Calculated properties

Task: estimate the hybrid DFT (HSE06) result for O5V2 (P4/n).
Answer: magnetic moment 0.0 μB per atom

Q: What does DFT (r2SCAN) give for C5Ta4 (I4/m)?
A: The compression modulus is 266 GPa.

Task: estimate the r2SCAN+rVV10 result for BaBi24Pd8 (Pm-3).
Answer: mass density 10.35 g/cm3, atomisation energy per atom 3.21 eV per atom and DOS at the Fermi level 0.542 per eV per atom

Task: estimate the DFT (r2SCAN) result for As2O7Zr (P-1).
Answer: mass density 3.61 g/cm3, energy above the convex hull of competing phases -26 meV/atom and atomisation energy per atom 5.14 eV per atom

Q: What does DFT (r2SCAN) give for La6Sn2C (Fm-3m)?
A: The cell volume per atom is 30 Å³ per atom.

Q: What does DFT (r2SCAN) give for LuO3Rh (R3c)?
A: The energy above the convex hull of competing phases is 65 meV/atom.

Q: What does hybrid DFT (HSE06) give for FeSc2AlO6 (R3)?
A: The calculated minimum direct energy gap is 4.45 eV, the mass density is 4.29 g/cm3 and the energy above the convex hull of competing phases is 69 meV/atom.

Task: estimate the DFT (r2SCAN) result for Ir2ReRh (Cmcm).
Answer: mass density 19.83 g/cm3, energy above the convex hull of competing phases 55 meV/atom, atomisation energy per atom 6.89 eV per atom and DOS at the Fermi level 0.87 per eV per atom

Task: estimate the r2SCAN+rVV10 result for BaLaHOF2 (P21/m).
Answer: compression modulus 71 GPa

Task: estimate the DFT (r2SCAN) result for Ge5S8Te2 (I-4).
Answer: magnetic moment 0.0 μB per atom

Task: estimate the r2SCAN+rVV10 result for ClF2Gd2O3Y (P-3m1).
Answer: maximum local magnetic moment 6.86 Bohr magnetons, spontaneous magnetization 0.00 T and energy change from FM to the most stable non-FM ordering -2 meV per magnetic atom

Experimentally, CdTe (P63mc) has a band gap of 1.47 eV (film, UV-Vis absorption).
Q: What does hybrid DFT (HSE06) give for wurtzite CdTe (P63mc)?
A: The calculated minimum direct energy gap is 1.61 eV and the calculated fundamental gap including spin–orbit effects is 1.31 eV.

Task: estimate the DFT (r2SCAN) result for a native O interstitial in Ba6O25Sr4V6 (P3).
Answer: single-atom oxygen binding energy in the host 0.79 eV, relaxation volume of one O interstitial -8.3 Å³ and Δμ_tot of the cell upon incorporation of a single O atom 0.00 Bohr magnetons

Task: estimate the DFT (r2SCAN) result for GaGdO3 (Pnma).
Answer: mass density 8.14 g/cm3, energy above the convex hull of competing phases 24 meV/atom and atomisation energy per atom 6.02 eV per atom

Q: What does r2SCAN+D4 give for Se2Ta (Ama2)?
A: The maximum local magnetic moment is 0.41 Bohr magnetons, the spontaneous magnetization is 0.00 T and the energy change from FM to the most stable non-FM ordering is -12 meV per magnetic atom.

Q: What does DFT (PBEsol) give for HfW7 (Im-3m)?
A: The compression modulus is 291 GPa.

Q: What does DFT (r2SCAN) give for Ge3TaZr4 (I4/mcm)?
A: The magnetic moment is 0.0 μB per atom.

Task: estimate the DFT (r2SCAN) result for Al3As3MgTe (Pmc21).
Answer: cell volume per atom 25 Å³ per atom

Task: estimate the DFT (r2SCAN) result for ZnPdSe2 (P42/mmc).
Answer: ΔHf -0.5 eV per atom

Q: What does r2SCAN+rVV10 give for CInPbZr2 (P-3m1)?
A: The cell volume per atom is 20 Å³ per atom.

When TiO2 (rutile, P42/mnm) is measured, the bulk modulus is 206 GPa.
Task: estimate the r2SCAN+rVV10 result for TiO2(B) (C2/m).
Answer: compression modulus 203 GPa

Task: estimate the DFT (r2SCAN) result for BaN2Si(010) surface (Cmce).
Answer: energy of adsorption of N2 (r²SCAN meta-GGA) -0.17 eV, energy of adsorption of NH3 (r²SCAN meta-GGA) -0.56 eV and r2SCAN adsorption energy difference (N2 minus NH3) 0.39 eV

Task: estimate the DFT (r2SCAN) result for As5C8Hf12 (P-6m2).
Answer: cell volume per atom 15 Å³ per atom

Task: estimate the r2SCANh result for a neutral O vacancy in wolframite InTaO4 (P2/c).
Answer: vacancy-induced change in total magnetic moment 0.00 Bohr magnetons

Q: What does DFT (r2SCAN) give for YPtAsO6 (P-31c)?
A: The cell volume per atom is 12 Å³ per atom.

When N4Si3 (phase not stated) is measured, the mean surface energy is 1.8 J/m² (clean powder).
Q: What does DFT (r2SCAN) give for beta-N4Si3 (remark: with most of the surface rearranged)?
A: The mean surface energy of the equilibrium morphology is 2.49 J m-2, the area fraction of the dominant facet family in the Wulff shape is 59 %, the flatness of the minimum-surface-energy crystal shape is 1, the degree of elongation of the equilibrium particle shape is 1.37, the ECS sphericity is 0.92 and the E_f of a 5 nm nanoparticle is -1.073 eV per atom.

Q: What does r2SCAN+rVV10 give for As35Ga17In18MnSe (Pm)?
A: The energy above the convex hull of competing phases is 30 meV/atom and the atomisation energy per atom is 3.34 eV per atom.

Task: estimate the HSE06+D3 result for Al3GaLi4Se4Te4 (P1).
Answer: calculated Eg 3.0 eV

Task: estimate the DFT (r2SCAN) result for AlNbO6Pb2 (Fm-3m).
Answer: magnetic moment 0.0 μB per atom

Q: What does DFT (r2SCAN) give for Ba3Mo3O20Rb2Re2 (I41/a)?
A: The degree of elongation of the equilibrium particle shape is 1, the flatness of the minimum-surface-energy crystal shape is 1.57, the mean surface energy of the equilibrium morphology is 0.37 J m-2, the E_f of a 5 nm nanoparticle is -2.403 eV per atom and the ECS sphericity is 0.88.

Task: estimate the DFT (r2SCAN) result for C6HfNb5 (C2/m).
Answer: compression modulus 301 GPa

Q: What does DFT (r2SCAN) give for BiFe4Ga (P-62m)?
A: The ΔHf is 0.1 eV per atom.